Simulation summary

According to r²SCAN, the (101) surface of CoN [P42/mnm] has a surface formation energy of 1.32 J m⁻².
Experimentally, NbBiO4 (P-1) has an optical gap of 3.36 eV (at an unstated temperature, by diffuse reflectance, on a polycrystal). At the HSE level, NbBiO$_4$ [P2/c, No. 13] shows a computed smallest valence-to-conduction band separation at the same k-point of 3.32 eV.
At the r2SCAN+rVV10 level, VTe [P4/nmm] shows an E$_{exf}$ per unit area of 21.0 meV/Å^2 and an exfoliation energy per unit area without the van der Waals term of 5 meV/Å^2.
At the HSE06+D3 level, ZnScAsS [R3m, No. 160] shows a magnetic moment of 0.00 Bohr magnetons per atom.
According to r2SCAN+rVV10, Bi$_4$RuMo [P2$_1$2$_1$2, No. 18] has a mean atomic volume of 25.1 A^3/atom.
At the r2SCAN+rVV10 level, Zn$_3$AsTe$_2$ [Cmc2$_1$, No. 36] shows a mean atomic volume of 25.7 A^3/atom.
At the r2SCAN+rVV10 level, PdBa$_2$O$_2$Cl$_2$ [I4/mmm, No. 139] shows a magnetic moment of 0.00 Bohr magnetons per atom.
According to r²SCAN, a (10-12)-oriented BaPtO3 surface [P6_3/mmc, hexagonal] (remark: perhaps lowered by a distortion) has a surface formation energy of 0.94 J m⁻².
At the r²SCAN level, Nb$_3$Ta$_2$BaRbO$_9$ [P4mm, No. 99] shows a K$_0$ of 203 GPa.
At the r²SCAN level, the (210) surface plane of InCuIrY [F$\bar{4}$3m, No. 216] shows a vacuum work function of 3.79 eV.
At the r2SCAN+rVV10 level, Th$_6$BeCa$_6$F$_{30}$ [R$\bar{3}$, No. 148] shows an E$_f$ of -4.11 eV/atom.
According to GGA-PBEsol, PdScB$_3$ [P$\bar{6}$m2, No. 187] has a mean atomic volume of 10.0 A^3/atom.
According to r2SCAN+rVV10, the (112) surface plane of Sr$_3$BaTe$_2$Se$_2$ [P4/nmm, No. 129] has a surface formation energy of 0.53 J m⁻².
At the r2SCAN+rVV10 level, the (10$\bar{3}$) surface plane of B$_{14}$As$_3$P$_{11}$ [C2, No. 5] shows a surface formation energy of 2.18 J m⁻².
According to r²SCAN, HfNBr [Pmmn] has a density ρ of 6.87 g cm⁻³, an energy above the convex hull of competing phases of -151 meV/atom and a cohesive energy per atom of 6.07 eV/atom.
According to r2SCAN+rVV10, AlIn$_7$As$_8$ [F$\bar{4}$3m, No. 216] has a density ρ of 5.42 g cm⁻³, an energy above the convex hull of competing phases of 8 meV/atom and a cohesive energy per atom of 3.31 eV/atom.
According to r²SCAN, the (10$\bar{1}$0) surface plane of kappa-W$_4$Hf$_9$S has a vacuum work function of 3.41 eV.
At the the study of a defect (r2SCAN, along one configuration coordinate) level, As on Se's site in Zn2Al2Se5 [P21] shows a FWHM of the defect emission band at 300 K of 0.35 eV and a defect Huang-Rhys factor S of 15.7.
According to DD-RSH-CAM, PtSrO$_3$ [Pbca, No. 61] has a computed DD-RSH-CAM band gap of 5.07 eV.
According to HSE, WSiO5 [I4/m] has a computed VBM–CBM gap of 3.52 eV.
At the r²SCAN level, the (10$\bar{1}$) surface plane of La$_5$BaSb$_6$ [C2/m, No. 12] shows a surface formation energy of 0.49 J m⁻².
At the GGA-PBEsol level, pyrochlore iridate Ir$_2$Nd$_2$O$_7$ shows an E$_f$ of -2.04 eV/atom.
According to r2SCAN+U, cubic CeP$_2$O$_7$ has an E$_f$ of -2.87 eV/atom.
At the r2SCAN+rVV10 level, the (001) surface plane of Bi$_4$Hg$_3$Sb$_2$ [P$\bar{1}$, No. 2] shows a surface formation energy of 0.42 J m⁻².
At the r²SCAN level, CuLa$_2$N$_2$ [I4/mmm, No. 139] shows a magnetic moment of 0.00 Bohr magnetons per atom.
Measurements on Mg0.25Zn0.75O (alloy, wurtzite, P63mc) find a band gap of 3.8 eV (film, 300 K, optical absorption). At the an optimally tuned hybrid with spin-orbit coupling level, Zn$_3$MgO$_4$ [Cmcm, No. 63] shows a computed VBM–CBM gap of 4.24 eV.
At the r²SCAN level, TiCrO$_5$ [Pnma, No. 62] shows a density ρ of 3.14 g cm⁻³, an energy above the convex hull of competing phases of 29 meV/atom and a cohesive energy per atom of 5.55 eV/atom.
According to r²SCAN, MgHo$_2$CaSe$_4$ [I4/mmm, No. 139] has a K$_0$ of 73 GPa.
According to r2SCANh, MoCu$_2$Te$_4$ [I$\bar{4}$2m, No. 121] has a computed smallest valence-to-conduction band separation at the same k-point of 1.20 eV, a bandgap calculated with spin–orbit coupling (SOC) of 0.90 eV, a density ρ of 5.99 g cm⁻³ and an energy above the convex hull of competing phases of 34 meV/atom.
At the G0W0 with spin-orbit coupling level, CdAl2SiAs4 [I-42m] shows a computed VBM–CBM gap of 2.27 eV.
At the GGA-PBEsol level, Nb2Ge [Pnma] shows an E$_f$ of -0.50 eV/atom.
At the r2SCAN+rVV10 level, SnCa$_2$SrTe$_4$ [P4/mmm, No. 123] shows a magnetic moment of 0.00 Bohr magnetons per atom.